When Al2 C1 N1 Zr4 (space group No. 164) is calculated with DFT (PBE), the mean atomic volume is 16.9 Å³/atom.

Measurements on ScN (Fm-3m) find a volume of 10.94 Å³/atom (diffraction). We ran DFT (PBEsol) on rock-salt ScN (space group No. 225) and found that its mean atomic volume is 11.2 Å³/atom.

When HfSiC2 (space group R3m) (+3% biaxial strain in the (0001) plane) is calculated with DFT (PBE), the calculated Eg is 1.05 eV.

When Li4NiPdAs4 (space group C2/m) is calculated with DFT (PBEsol), the near-Fermi-level density of states (DOS, window half-width ≈ 0.2 eV) is 0.195 states/eV per atom.

Experimentally, unstrained B1 Ni1 (Cmcm) has a volume of 8.02 Å³/atom (diffraction). When B1 Ni1 (space group No. 194) ((0001)-plane biaxial strain: +3%) is calculated with PET-OMat-S (machine-learned potential), the mean atomic volume is 8.8 Å³/atom.

We ran DFT (PBE) on NaO (space group P-62m) (-2.4% biaxial strain in the (11-20) plane, other dimensions held) and found that its static dielectric constant κ is 5.5.

We ran DFT (r2SCAN) on InCl (space group Cmcm) (+2.4% uniaxial strain along [010], other dimensions held) and found that its calculated smallest direct gap is 1.349 eV.

When Hf1 Nb3 O8 (space group No. 65) (uniaxially strained by -0.8% along [100]) is calculated with DFT (PBEsol), the a-axis lattice constant is 6.771 angstrom, the b-axis length is 6.887 angstrom, the unit-cell parameter c is 6.086 angstrom, the calculated density is 6.848 g cm⁻³, the mean nearest-neighbor separation is 2.031 angstrom and the minimum first-shell coordination distance d_min of Nb is 2.013 angstrom.

We ran DFT (r2SCAN) on Ge1 In1 Pd2 (space group No. 21) (external pressure of 7.5 GPa) and found that its a-axis lattice constant is 2.934 angstrom, its b-axis length is 8.538 angstrom, its unit-cell parameter c is 5.238 angstrom, its calculated density is 10.13 g cm⁻³, its mean nearest-neighbor separation is 2.590 angstrom and its minimum first-shell coordination distance d_min of Pd is 2.569 angstrom.

We ran r²SCAN+rVV10 on Sn6C5Ge (space group R3) (remark: doubtful: it includes the strain energy of another functional's geometry) and found that its heat of formation is 0.70 eV atom⁻¹.

We ran PBE+U on As2 Mg2 Ni1 O8 (space group No. 14) and found that its heat of formation is -2.15 eV atom⁻¹.

In experiments on Br2 Cl1 Cs1 Pb1 (alloy, Pnma), the band gap is 2.59 eV. We ran PBE0 on Br2 Cl1 Cs1 Pb1 (space group No. 123) and found that its calculated smallest direct gap is 2.768 eV.

When Co2ZrSi2 (space group I4/mmm) is calculated with DFT (PBEsol), the mean atomic volume is 13.2 Å³/atom.

We ran DFT (PBE) on N4 Nb1 W2 Zr1 (space group No. 25) and found that its near-Fermi-level density of states (DOS, window half-width ≈ 0.2 eV) is 0.271 states/eV per atom.

We ran HSE06@PBE on Al2 As1 P1 (space group No. 156) ((0001)-plane biaxial strain: -2%) and found that its calculated smallest direct gap is 2.867 eV.

When Ba1 O6 Pb1 Ti2 (space group No. 25) ((100)-plane biaxial strain: +1.5%) is calculated with DFT (PBE), the a-axis lattice constant is 3.856 angstrom, the b-axis length is 7.901 angstrom, the unit-cell parameter c is 4.676 angstrom, the calculated density is 6.251 g cm⁻³, the mean nearest-neighbor separation is 2.021 angstrom and the minimum first-shell coordination distance d_min of Ti is 1.752 angstrom.

We ran DFT (r2SCAN) on AgCuSn (space group I4/mmm) (-1% uniaxial strain along [110]) and found that its a-axis lattice constant is 4.169 angstrom, its unit-cell parameter c is 12.66 angstrom, its calculated density is 8.755 g cm⁻³, its mean nearest-neighbor separation is 2.712 angstrom, its minimum first-shell coordination distance d_min of Ag is 2.694 angstrom and its longest Ag bond length in the first coordination shell is 2.969 angstrom.

When Ag1 Pt1 Zr2 (space group No. 123) (lattice fixed to that of Zr2PtCu) is calculated with DFT (r2SCAN), the near-Fermi-level density of states (DOS, window half-width ≈ 0.2 eV) is 0.902 states/eV per atom and the ⟨vF⟩ is 4.325 10⁵ m/s.

We ran rVV10 on H6 Nb1 Sc1 Zr2 (space group No. 38) (external pressure of 1.5 GPa) and found that its near-Fermi-level density of states (DOS, window half-width ≈ 0.2 eV) is 0.555 states/eV per atom.

We ran DFT (PBE) on C4 Ge3 Si5 (space group No. 6) ((100)-plane biaxial strain: -2.4%) (remark: doubtful) and found that its energy difference ΔE with respect to the unstrained lattice is 9.679 meV atom⁻¹.

We ran RPBE on O2 V1 (space group No. 141) (lattice fixed to that of HfO2) and found that its maximum spin magnetic moment on a single atom is 1.257 Bohr magnetons.

When Bi1 Pt1 Sb1 (space group No. 146) ((0001)-plane biaxial strain: -1%) is calculated with DFT (PBEsol), the calculated Eg is 0.00 eV.

When Co1 Cu3 (space group No. 65) ((001)-plane biaxial strain: +3%) is calculated with AM05 (remark: doubtful: the average over energy may be far from the value at the Fermi level itself, and can even change the other way), the near-Fermi-level density of states (DOS, window half-width ≈ 0.2 eV) is 0.717 states/eV per atom and the degree of spin polarisation around EF is -53.04 %.

We ran DFT (PBEsol) on Cu6 Ga1 Ge1 (space group No. 25) and found that its mean atomic volume is 12.1 Å³/atom.

When Al1 As3 Ga1 In1 (space group No. 25) is calculated with PBE0, the calculated Eg is 2.00 eV.

When Ba2 O6 Pb1 Sn1 (space group No. 123) ((001)-plane biaxial strain: -1%) is calculated with DFT (PBEsol), the calculated Eg is 0.00 eV.

When PdCuSnBi (space group P3m1) (on the lattice of AuCuSnBi) is calculated with DFT (PBEsol), the near-Fermi-level density of states (DOS, window half-width ≈ 0.2 eV) is 0.420 states/eV per atom.

We ran DFT (LDA) on La1 Te2 (space group No. 194) (remark: doubtful) and found that its near-Fermi-level density of states (DOS, window half-width ≈ 0.4 eV) is 0.588 states/eV per atom.

When Cu5 Mg1 S6 (space group No. 8) is calculated with PET-OMat-S (machine-learned potential), the Hill shear modulus is 13.89 GPa and the polycrystalline Young's modulus (Hill) is 39.24 GPa.

We ran revTPSS on a two-dimensional structure of Ge2 S1 Se1 (biaxially strained in plane by +2.4%) and found that its calculated smallest direct gap is 1.627 eV.

When Heusler MnRu2Si (space group No. 225) ((001)-plane biaxial strain: -1.5%) is calculated with DFT (PBEsol), the mean atomic volume is 12.3 Å³/atom.

We ran DFT (r2SCAN) on Hg2AuBi (space group F-43m) (at 1.5 GPa) and found that its a-axis lattice constant is 7.224 angstrom, its calculated density is 14.22 g cm⁻³, its mean nearest-neighbor separation is 3.128 angstrom, its minimum first-shell coordination distance d_min of Au is 3.128 angstrom, its longest Au bond length in the first coordination shell is 3.128 angstrom and its change in cell volume is -2.272 %.